DFT results

Task: estimate the BEEF-vdW result for 4H-ZnS.
Answer: average volume per atom 20.5 Å³/atom
As measured, it has a volume of 19.81 Å³/atom (4-layer polytype, diffraction).

Task: estimate the HSE06 result for Na2CdSnCl6 [R3, rhombohedral].
Answer: average volume per atom 26.7 Å³/atom

Task: estimate the r2SCAN+SOC result for Si4C3Ge [Pmm2] (+2% biaxial strain in the (001) plane).
Answer: average volume per atom 12.6 Å³/atom

Q: What does PBEsol give for HgZn2STe2 [I-4m2]?
A: The average volume per atom is 26.7 Å³/atom.

Task: estimate the HSE06 result for ZnAl2B6 [P6/mmm, hexagonal].
Answer: average volume per atom 8.6 Å³/atom

Q: What does HSE06 give for TiV2Ru [F-43m, cubic] (at a pressure of 6 GPa)?
A: The average volume per atom is 13.3 Å³/atom.

Task: estimate the r²SCAN result for Fr2WOCl5 [I4mm, tetragonal] (+1% (001) biaxial strain).
Answer: average volume per atom 31.8 Å³/atom

Task: estimate the MACE-MPA-0 (machine-learned potential) result for SrCaPt2Ga2 [P-3m1, trigonal].
Answer: average volume per atom 23.0 Å³/atom

Task: estimate the r²SCAN result for tetragonal PtS.
Answer: average volume per atom 18.7 Å³/atom
Experiment gives it a volume of 18.36 Å³/atom (diffraction).

Q: What does PBEsol give for rutile SnO2 [P42/mnm] (+1.2% biaxial strain in the (110) plane)?
A: The average volume per atom is 12.4 Å³/atom.
Experimentally, unstrained SnO2 (P42/mnm) has a volume of 11.92 Å³/atom (diffraction).

Q: What does PBEsol give for Heusler MnCo2Sb?
A: The average volume per atom is 13.0 Å³/atom.

Q: What does HSE06 give for BaSrCaS3 [C2/m, monoclinic]?
A: The average volume per atom is 27.8 Å³/atom.

Q: What does Stillinger-Weber (force field) give for CdZn3SeTe3 [Amm2, orthorhombic]?
A: The average volume per atom is 28.1 Å³/atom.

Q: What does rVV10 give for Ta2Si [P-3m1, trigonal]?
A: The average volume per atom is 18.0 Å³/atom.

Q: What does PBEsol give for NbPdS2 [P-6m2]?
A: The average volume per atom is 17.2 Å³/atom.

Q: What does MACE-MPA-0 (machine-learned potential) give for MgTiN2 [R-3m, rhombohedral]?
A: The average volume per atom is 9.9 Å³/atom.

Task: estimate the r2SCAN+SOC result for TiNb2Al9 [Fmmm, orthorhombic] (at a pressure of 5 GPa).
Answer: average volume per atom 15.2 Å³/atom

Q: What does PBEsol+D3(BJ) give for MgTe [R3m, rhombohedral] (+0.5% (0001) biaxial strain)?
A: The average volume per atom is 32.3 Å³/atom.
Experiment gives unstrained MgTe (P63mc) a volume of 33.00 Å³/atom (diffraction).

Q: What does N12 give for MgPtAs [F-43m, cubic]?
A: The average volume per atom is 18.2 Å³/atom.

Q: What does r2SCAN+rVV10 give for Ti4W [I4/m, tetragonal]?
A: The average volume per atom is 16.8 Å³/atom.

Task: estimate the SevenNet-l3i5 (machine-learned potential) result for ScPdCuGe2 [I-4m2].
Answer: average volume per atom 16.7 Å³/atom

Q: What does PBEsol give for Zr3Ir2CuAl3 [P-62m, hexagonal]?
A: The average volume per atom is 16.8 Å³/atom.

Task: estimate the HISS result for ZrSi2CGe2 [Imm2, orthorhombic] (+1.5% (100) biaxial strain).
Answer: average volume per atom 19.0 Å³/atom

Q: What does PET-OMAD-S (machine-learned potential) give for stannite Cu2HgGeTe4 [I-42m, tetragonal]?
A: The average volume per atom is 28.2 Å³/atom.

Task: estimate the PET-MAD-S 1.6 (machine-learned potential) result for ScBiO3 [R-3, rhombohedral].
Answer: average volume per atom 13.8 Å³/atom
Measurements on ScBiO3 (C2) find a volume of 13.73 Å³/atom (diffraction).

Q: What does PET-OMat-S (machine-learned potential) give for Ti2NiSi2 [P4/mbm, tetragonal]?
A: The average volume per atom is 14.0 Å³/atom.

Q: What does r²SCAN give for BaMgTe2 [P4/mmm, tetragonal]?
A: The average volume per atom is 36.7 Å³/atom.

Q: What does PBEsol give for wurtzite BP?
A: The average volume per atom is 11.5 Å³/atom.
Experiment gives BP (F-43m) a volume of 11.77 Å³/atom (diffraction).

Task: estimate the r²SCAN result for Ti2SiGe [P2/m, monoclinic].
Answer: average volume per atom 15.2 Å³/atom

Q: What does r²SCAN give for BaAlGaSe4 [Ama2, orthorhombic] (+1.5% strain applied along the [001] axis)?
A: The average volume per atom is 29.5 Å³/atom.

Task: estimate the r²SCAN result for Pb5S2Se2Te [R3m, rhombohedral] (+1% strain applied along the [0001] axis).
Answer: average volume per atom 29.4 Å³/atom

Task: estimate the vdW-DF3-opt1 result for Mg2C3 [Pnnm, orthorhombic].
Answer: average volume per atom 12.5 Å³/atom